Computed values

Be4B6O12S (space group P63mc, No. 186); r2SCAN; atomic volume: 9.0 Å3/atom
Ti2O3 (titanium oxide) (space group Pbcn, No. 60); r²SCAN+U with independent particles and r²SCAN+U's gap; difference in optical absorption threshold between polarizations: 0.04 eV; IPA optical dielectric constant: 6.39; α at λ = 589 nm: 11.57 per μm; maximum theoretical power conversion efficiency (PCE) of a solar absorber layer 30 nm thick: 12.1 %; vs expt.: Ti2O3 (R-3c): electronic permittivity 27.7 (along c, IR reflectance oscillator fit)
Ra6BaIr2Te2 (radium barium iridium telluride) (space group P-3m1, No. 164); r²SCAN+rVV10; magnetic moment per atom: 0.00 μB/atom
alpha-V2O5 (space group Pmmn, No. 59); r²SCAN+U (remark: without LO-TO splitting); top zone-centre optical mode: 1054 1/cm; vs expt.: highest zone-centre phonon 992 cm⁻¹ (Raman spectroscopy)